DFT results

spin-polarised G₀W₀@HSE06 run on CuZnMnGaO4 in I-4, start: HSE06 finished: HSE06+G0W0 offset of the lowest empty d level above the conduction band minimum = 4.09 eV
r2SCAN+rVV10 run on Ag2ScSbO5 in P3 finished: calculated min. direct gap = 1.12 eV
r2SCAN+rVV10 run on CsGa3Te8Cl12 in Pm finished: magnetization M = 0.0 μB/atom
DFT (r2SCAN) run on GeTaO4 in Cmcm finished: density ρ = 6.61 g cm⁻³, decomposition energy ΔEd (compound minus competing phases) = 55 meV/atom, cohesive energy = 6.30 eV atom⁻¹
DFT (r2SCAN) run on Ca2Tc3O8 in C2/m, (110) surface finished: surface energy per unit area = 1.2 J/m2
DFT (r2SCAN) run on Mg2HfCrC2N2 in P63/mmc finished: density ρ = 6.45 g cm⁻³, cohesive energy = 5.54 eV atom⁻¹, DOS(EF) = 0.084 per eV per atom
r2SCAN+U run on BaCu2O3 in P41212 finished: largest local moment = 0.61 Bohr magnetons, volume magnetization μ0M = 0.00 T, ferromagnetic stabilization energy relative to the lowest competing magnetic order = -49.3 meV per magnetic atom
DFT (r2SCAN) run on Pt3AlO2 in P-3m1 finished: average volume per atom = 12 Å³ per atom
HSE06+D3 run on Fe2HfSe4 in C2/c finished: calculated min. direct gap = 1.33 eV, density ρ = 6.41 g cm⁻³
DFT (r2SCAN) run on HfO2 (hafnia) in P21/m, non-spin-polarized finished: average volume per atom = 12 Å³ per atom [experiment: HfO2 (P21/c): volume = 11.53 Å³/atom (diffraction)]
DFT (r2SCAN) run on NbVO5 in Pnma, gap: HSE06, wavelength: 589, thickness: 500 finished: calculated Kane energy parameter of the lowest vertical band-to-band transition = 0.00 eV
DFT (r2SCAN) run on LaVMnB6(110) surface in Imm2 finished: surface energy per unit area = 2.2 J/m2
DFT (r2SCAN) run on KCo2Te2 in Cmcm finished: density ρ = 5.42 g cm⁻³, decomposition energy ΔEd (compound minus competing phases) = 86 meV/atom, cohesive energy = 3.33 eV atom⁻¹
r2SCAN+U run on GdMo16O44 in P1 finished: average volume per atom = 16 Å³ per atom
DFT (r2SCAN) run on CoPt4Be3 in I4/mmm finished: largest local moment = 1.95 Bohr magnetons, volume magnetization μ0M = 0.00 T, abs((N_↑ − N_↓)/(N_↑ + N_↓)) at EF = 0.00 %, ferromagnetic stabilization energy relative to the lowest competing magnetic order = -80.9 meV per magnetic atom
DFT (r2SCAN) run on SrCdAlF7 in Pccn finished: calculated E_gap = 5.7 eV
DFT (r2SCAN) run on VRu3Si2 in P-3m1 finished: average volume per atom = 13 Å³ per atom
DFT (r2SCAN) run on MnCoGa in I-4m2 finished: magnetization M = 0.0 μB/atom
DFT (r2SCAN) run on SrLa2ZnO5 in P4212 finished: magnetization M = 0.0 μB/atom
DFT (r2SCAN) run on Ga3WN5 in Pca21 finished: formation energy from the elements = -0.5 eV atom⁻¹
DFT (r2SCAN) run on Al2ZrN3 in R3m finished: average volume per atom = 11 Å³ per atom
PBEsol+DMFT at 600 K with a fixed double counting, paramagnetic run on TiW3N4 in Pm-3m finished: band gap of the paramagnetic state from DMFT = 0.0 eV, DFT+DMFT mass enhancement factor = 1.03, DMFT Sommerfeld coefficient Cel/T per formula unit = 12.2 mJ/(mol K²), largest equal-time local moment ⟨m_z²⟩^(1/2) from dynamical mean-field theory (DMFT) = 1.49 Bohr magnetons, largest long-lived local moment of the paramagnet along a single axis from dynamical mean-field theory = 0.11 Bohr magnetons
hybrid DFT (HSE06) run on Al2WO5 in P21/c finished: calculated min. direct gap = 0.52 eV, density ρ = 7.00 g cm⁻³
r2SCAN+U run on MnScF6 in C2/c finished: largest local moment = 3.34 Bohr magnetons, volume magnetization μ0M = 0.43 T, ferromagnetic stabilization energy relative to the lowest competing magnetic order = 4 meV per magnetic atom